- RbCsAuBi in Ama2: SevenNet-0 (machine-learned potential) bulk modulus B 13 GPa
- AgCdO4P in I-4, tetragonal: PBE0 computed E_gap 3.81 eV
- Ga3GeIr4 in P4/mmm, tetragonal: DFT-r2SCAN D(E) averaged from about 0.2 eV below to about 0.2 eV above E_F 0.596 states/eV per atom
- PbGeO4 in I41md: DFT-r2SCAN average electron effective mass 0.13 m0
- ilmenite-type GeMgO3: rigid-ion Morse (force field) atomic volume 9.9 Å3/atom; vs experiment: volume = 9.67 Å³/atom (diffraction)
- RuPtO4 in Cmmm, -1.2% biaxial strain in the (001) plane: HISS (remark: doubtful: the run may have ended in a false, metastable or unconverged electronic or spin state) computed E_gap 0.51 eV
- C3TaV2 in P4/nmm, tetragonal: PET-OMat-S (machine-learned potential) single-crystal elastic constant C44 158.9 GPa, ν (Hill average) 0.229, longitudinal acoustic velocity (polycrystalline average) 7.729 km s⁻¹, aggregate shear-wave velocity V_S 4.585 km s⁻¹, elastic Debye temperature θ_D 704.0 K
- LaRuGe in P4/nmm: DFT-r2SCAN resistivity ρ at 300 K 71.6 micro-ohm cm
- CoMn2Sn in F-43m, cubic, -2.4% uniaxial deformation along [111]: DFT-r2SCAN atomic volume 14.7 Å3/atom
- NbNi5 in Cmmm: vdW-DF-cx (remark: doubtful: it includes the strain energy of another functional's geometry) formation energy from the elements -0.19 eV atom⁻¹
- CdHg2SeTe3Zn in Pmm2, orthorhombic: DFT (LDA) (remark: without LO-TO splitting) highest-frequency Γ mode without LO–TO splitting 186 1/cm
- YCu2GeAs in I4mm: DFT-r2SCAN minimum optical phonon frequency ω_min at the Γ point (imaginary modes negative) -55.67 1/cm
- Ba3SrAg4P2As2 in Cm: PET-OMat-S (machine-learned potential) formation energy from the elements -0.76 eV atom⁻¹
- Cl4Cs2InTl in P2/m, monoclinic, same cell size and shape as Cs2TlInBr4: DFT-r2SCAN minimum optical phonon frequency ω_min at the Γ point (imaginary modes negative) -46.47 1/cm
- Ba3MgO in Pm-3m, cubic, +1% equibiaxial strain in (001): DFT-r2SCAN atomic volume 35.2 Å3/atom
- AuBiGe in P3m1, trigonal: DFT (LDA) atomic volume 22.7 Å3/atom
- Al2As5B4P in Cm, monoclinic: HISS computed E_gap 1.01 eV
- HgPbS2 in Cm, monoclinic: DFT-r2SCAN atomic volume 29.0 Å3/atom
- GeS2 in I-42d, tetragonal, P = 4 GPa: DFT-PBEsol computed E_gap 1.67 eV; vs experiment: GeS2 (amorphous) at ambient pressure: optical gap = 3.2 eV (298 K, approximate)
- Mo6AlGe in Pm-3: DFT-PBEsol (remark: without LO-TO splitting) highest-frequency Γ mode without LO–TO splitting 351 1/cm
- Cs2LiAuF6 in I4/mmm, +6.75% shear strain between [110] and [001]: DFT-r2SCAN E(ε) − E(0) 4.376 meV per atom, shearing stress 1.197 GPa
- Ba2SnS3 in P-3m1: PET-OMAD-S (machine-learned potential) minimum optical phonon frequency ω_min at the Γ point (imaginary modes negative) 22.55 1/cm
- CN in Pnnm, orthorhombic, +0.8% equibiaxial strain in (010): DFT-HSE06 computed smallest valence-to-conduction band gap at the same k-point 5.871 eV
- NbPt2Zn in P4/mmm, tetragonal: PET-OMAD-S (machine-learned potential) (remark: without LO-TO splitting) highest-frequency Γ mode without LO–TO splitting 222 1/cm
- Li2MgSe4Si in Pmn21, orthorhombic: DFT (LDA) computed smallest valence-to-conduction band gap at the same k-point 2.239 eV
- SrSiO3 in Pm-3m, -0.8% uniaxial strain along [110]: DFT-PBEsol atomic volume 9.7 Å3/atom; vs experiment: unstrained SrSiO3 (C2/c): volume = 14.92 Å³/atom (293 K, diffraction)
- HfRu2Cd in P4/mmm: DFT-r2SCAN D(E) averaged from about 0.2 eV below to about 0.2 eV above E_F 0.702 states/eV per atom, mean Fermi velocity ⟨v_F⟩ 3.994 10⁵ m/s, spin polarization P close to the Fermi level -29.34 %, largest local magnetic moment (spin contribution) 0.457 μ_B, orientationally averaged unscreened plasma frequency 4.815 eV, intraband plasma energy for polarisation parallel to the basal plane 4.688 eV
- TiVZn4 in P4/mmm: DFT-PBEsol resistivity ρ at 300 K 15.8 micro-ohm cm
- AgAu2Y3 in P4/mmm, tetragonal: DFT (LDA) atomic volume 21.4 Å3/atom
- Al2SSe3Sn2 in Fmm2, orthorhombic: DFT-r2SCAN minimum optical phonon frequency ω_min at the Γ point (imaginary modes negative) 42.31 1/cm
- Al6As5GaP2 in R3m, rhombohedral: DFT-PBEsol aggregate shear-wave velocity V_S 3.416 km s⁻¹, elastic Debye temperature θ_D 403.2 K
- CdF2N2 in C2/m, monoclinic: r2SCAN+D3(BJ) lattice parameter along the a axis 6.138 Å, b 3.543 Å, unit-cell parameter c 7.305 Å, volumetric mass density 3.739 g cm⁻³, mean nearest-neighbour distance 1.788 Å, avg. distance from Cd to its 6 NNs 2.252 Å